{"compound": "HfTi3", "space_group": "P4/mmm", "system": "(110) surface, 6.4 Å film", "method": "r²SCAN+SOC", "WF [eV]": 4.0}
{"compound": "face-centered cubic Pd (111)", "system": "slab thickness = 17.9 Å", "method": "RPBE", "WF [eV]": 5.1, "experiment": "work function = 5.55 eV ((111) face)"}